Calculated properties

Experimentally, ZrO2 (monoclinic, P21/c) has a smallest direct gap of 5.3 eV (electron energy loss spectroscopy).
Q: What does GLLB-SC give for ZrO2 (Pbcn, orthorhombic)?
A: The calculated Eg (direct) is 7.411 eV.

Q: What does GW (G₀W₀@PBE) give for ordered W0.5Mo0.5SeTe (P3m1, trigonal) (under uniaxial strain of -2.4% in the [1-100] direction) (remark: doubtful)?
A: The calculated Eg (direct) is 1.788 eV.

Task: estimate the HSE06@PBE result for Si8CGe7 (C2) (-0.75% biaxial strain in the (001) plane).
Answer: calculated Eg (direct) 0.913 eV

Q: What does HSE06@PBE give for HfZrO4 (P-4m2) (+0.5% biaxial strain in the (001) plane)?
A: The calculated Eg (direct) is 6.333 eV.

Experimentally, BaSrTi2O6 (alloy, Pm-3m) has a smallest direct gap of 3.96 eV (film, optical transmittance).
Q: What does PBE give for BaSrTi2O6 (Fm-3m)?
A: The calculated Eg (direct) is 1.749 eV.

Task: estimate the PBE0@PBE result for ordered Cd0.125Hg0.25Zn0.625Se (Pm, monoclinic).
Answer: calculated Eg (direct) 2.079 eV

Q: What does PBE give for CaY2Se4 (Fd-3m, cubic)?
A: The calculated Eg (direct) is 2.165 eV.

As measured, CdF2 (Fm-3m) has a smallest direct gap of 8.4 eV.
Task: estimate the PBE0@PBE result for CdF2 (Pbcn, orthorhombic).
Answer: calculated Eg (direct) 5.733 eV

When unstrained TiSrO3 (cubic perovskite, Pm-3m) is measured, the smallest direct gap is 3.75 eV (Γ-Γ).
Q: What does revPBE give for cubic TiSrO3 (Pm-3m, cubic) (+2.4% [111] uniaxial strain, lateral dimensions fixed)?
A: The calculated Eg (direct) is 2.189 eV.

Q: What does HSE06 give for ordered Sn0.25Si0.75O2 (Immm, orthorhombic)?
A: The calculated Eg (direct) is 5.710 eV.

Task: estimate the HSE06@PBE result for W2Mo2S7Se (P3m1) (-1.5% biaxial strain in the (0001) plane).
Answer: calculated Eg (direct) 2.299 eV

Q: What does HSEsol give for a 2D sheet of MoSeTe?
A: The calculated Eg (direct) is 1.933 eV.

Measurements on unstrained MgO (Fm-3m) find a band gap of 7.7 eV (direct, optical).
Q: What does HSE06@PBE give for h-BN-type MgO (under uniaxial strain of +2.25% in the [0001] direction)?
A: The calculated Eg (direct) is 4.752 eV.

Q: What does PBE give for ordered Sn0.25Ge0.25Si0.5O2 (Cmmm, orthorhombic) (+1.6% (001) biaxial strain)?
A: The calculated Eg (direct) is 1.980 eV.

Task: estimate the optB86b-vdW result for AlB5As6 (P-62m).
Answer: calculated Eg (direct) 0.513 eV

Q: What does r2SCAN give for ZnK4P2 (C2221, orthorhombic)?
A: The calculated Eg (direct) is 1.591 eV.